DFT results

compound  symmetry  system  functional  remark  result  experimental value
H2KRb  P4/mmm  O on the H site, with 25% oxygen  DFT-LDA  doubtful: the moment doesn't fit the electron count, so bands are partly filled on this k-mesh  total spin moment per cell 0.744 Bohr magnetons; maximum local spin moment 0.449 Bohr magnetons  -
C3Ge2Si4Sn  Cm  -  optB88-vdW  -  heat of formation 0.32 eV atom⁻¹  -
β-N4Si3(0001) surface  P63/m  d_slab = 4.4 Å  optB88-vdW  -  ionization potential (IP) 6.04 eV  -
L12 NiAu3  Pm-3m  -  PET-OMAD-S (machine-learned potential)  -  average volume per atom 15.3 Å³ per atom  -
Al2GaSb3(11-20) surface  P3m1  d_slab = 6.5 Å  r2SCAN meta-GGA  -  ⟨d_NN⟩ 2.659 Å; film thickness (nucleus to nucleus) 4.883 Å; shortest interatomic distance 2.640 Å  -
AlGa3O6  R3  neutral Ga vacancy (site 3 of 3), 40-atom simulation cell  HSE06 hybrid DFT  -  computed largest energy gap near the Fermi level 3.261 eV; computed energy gap between occupied and unoccupied states 1.324 eV; total spin moment per cell 3 Bohr magnetons; maximum local spin moment 0.654 Bohr magnetons  Al0.5Ga1.5O3 (alloy, monoclinic beta, C2/m): band gap 5.15 eV (film, XPS energy loss onset)
ReSe4W  Cm  -  PBE+D3(BJ)  -  heat of formation -0.34 eV atom⁻¹  -
MgSi  P-1  Pb on the Mg site (site 2 of 3), substitution level 1/18  DFT (PBE)  -  N(E) within ~0.4 eV of E_F 0.271 states/eV per atom  -